Simulation summary

When tetragonal NiThB₄ [P4/mmm, #123] is calculated with r²SCAN, the average volume per atom is 10.6 A^3/atom.
When tetragonal MnNiAc₂O₆ [I4/mmm, #139] is calculated with r2SCAN+U, the net magnetic moment μ is 0.00 Bohr magnetons per atom.
We ran PBE on tetragonal SnRh₃ [I4/mmm, #139] and found that its ρ_calc is 11.45 g/cm³, its energy relative to competing phases is 17 meV atom⁻¹, its cohesive energy (E_coh) is 5.33 eV/atom and its total DOS at the Fermi energy is 1.58 per eV per atom.
When monoclinic SnY₂Se₅ [C2/c, #15] is calculated with r2SCAN+rVV10, the average volume per atom is 24.8 A^3/atom.
When La2GeBr2 [P-3m1] is calculated with PBE, the net magnetic moment μ is 0.00 Bohr magnetons per atom.
When rhombohedral Mg₁₃Nd₃ [R3m, #160] is calculated with PBE, the ΔHf is -0.04 eV/atom.
When orthorhombic Rh₂NaB₂ [Fddd, #70] is calculated with r²SCAN, the average volume per atom is 13.9 A^3/atom.
Experiment gives NaVO3 (Cc) a volume of 13.74 Å³/atom (diffraction). When NaVO3 [R3c] is calculated with the RPA on the volume (on PBEsol's orbitals), the RPA equilibrium volume is 10.95 A^3/atom.
We ran r²SCAN on orthorhombic V₄Mg₅O₉ [Immm, #71] and found that its average volume per atom is 9.6 A^3/atom.
When orthorhombic Cu₂KF₇ [Immm, #71] is calculated with r²SCAN, the maximum local moment m_max is 1.10 μB, the saturation magnetization is 0.00 T and the energetic preference for ferromagnetism over the lowest-lying alternative ordering is -312 meV per magnetic atom.
Experimentally, MgCrO4 (Cmcm) has a volume of 11.78 Å³/atom (diffraction). We ran r2SCAN+U on tetragonal magnesium chromate(VI) [I4̄, #82] and found that its average volume per atom is 22.8 A^3/atom.
We ran r²SCAN on TbAu2Pb5 [Amm2] and found that its average volume per atom is 28.6 A^3/atom.